First-principles data

LaPtAl3 (103) [I4mm]
functional: r²SCAN
surface energy: 1.41 J/m2

π-stannous selenide, temperature: 300
functional: Boltzmann equation in r2SCAN
mean lattice thermal conductivity in r2SCAN at 300 K: 0.62 W/(m K)
lattice thermal conductivity in its worst direction at 300 K by the Boltzmann equation in r2SCAN: 0.62 W/(m K)
ratio of the best direction's lattice thermal conductivity to the worst's at 300 K by the Boltzmann equation in r2SCAN: 1.00
mean width of the phonons, as a share of their frequency, at 300 K by the Boltzmann equation in r2SCAN: 1.78 %
share of the lattice thermal conductivity that is tunnelling between modes at 300 K by the Boltzmann equation in r2SCAN: 23.68 %
lab value: SnSe (Pnma): thermal conductivity 0.65 W/(m K) (polycrystal, 300 K, total)

NaInTe2 [I-42d], temperature: 300, bands: hse06, carriers: electrons, doping: 19
functional: phonons at Γ and the response to a field (r2SCAN+rVV10)
static permittivity, as AMSET was given it: 8.6
polar phonon's effective energy: 20 meV

ScGaO3 [I-4m2]
functional: r²SCAN
density: 4.65 g/cm³
energy above competing phases: 82 meV/atom
cohesive energy: 5.97 eV/atom

aluminium nitride (110) [F-43m]
functional: r2SCAN+rVV10
ionization energy: 5.85 eV
lab value: AlN (P63mc): ionisation energy 9.5 eV (air-exposed epitaxial film, unchanged after sputter and anneal, synchrotron ARUPS)

LaTeS [P4/nmm]
functional: r²SCAN
width of the hyperbolic range of photon energy: 1.57 eV
chroma C*: 27
lightness L*: 68
redness a*: 6
yellowness b*: 26
least plasma energy over polarisations: 1.22 eV

Al2GeS [I-42d]
functional: HSE06
calculated least direct gap: 2.13 eV
calculated band gap with spin-orbit coupling: 1.76 eV
density: 3.00 g/cm³
energy above competing phases: 47 meV/atom

CsScHf3O8 [Cm], (100) surface
functional: r²SCAN
surface energy: 0.76 J/m2

diiron trioxide [C2/m]
functional: r2SCAN+U
shear modulus: 61 GPa
Young's modulus: 162 GPa
lab value: Fe2O3 (R-3c): Young's modulus 228 GPa (298 K); Fe2O3 (trigonal, R-3c): shear modulus 93 GPa (293 K, polycrystal average from single-crystal data)

Mn2TiO6 [P42/mnm]
functional: r²SCAN
net magnetic moment: 0.00 μB/atom

Sb3O3(BO3) [P-1]
functional: HSE06
calculated band gap: 4.57 eV

NaAg3Bi2Ni4V6O24 [I212121]
functional: r2SCAN+U
free path beyond which half of the heat is carried at 300 K by the Boltzmann equation in r2SCAN+U: 6.6 nm
share of the heat-carrying phonons' scattering that is by four-phonon collisions at 300 K by the Boltzmann equation in r2SCAN+U: 20.8 %

ThIrSb [F-43m], temperature: 900, carriers: holes, doping: 19
functional: r²SCAN
mobility of holes at 900 K by AMSET along the second-best axis: 19 cm²/(V s)
share of polar phonons in the pure crystal's scattering of holes at 900 K: 84 %
rate at which polar phonons scatter holes in the pure crystal at 900 K: 93.0 per ps
mobility with 10¹⁹ holes per cm³ at 900 K by AMSET: 18 cm²/(V s)
conductivity with 10¹⁹ holes per cm³ at 900 K by AMSET: 49 S/cm
peak power factor with holes at 900 K by AMSET along the best axis: 96.0 μW/(cm K²)

delta3-molybdenum mononitride
functional: r2SCAN+rVV10
net magnetic moment: 0.00 μB/atom

MgMnB24C4 [Imm2]
functional: r²SCAN
formation energy: -0.15 eV/atom

ordered Hf0.5Ti0.5O2 [P2/c]
functional: r²SCAN
remark: without LO-TO splitting
highest zone-center phonon frequency: 802 cm-1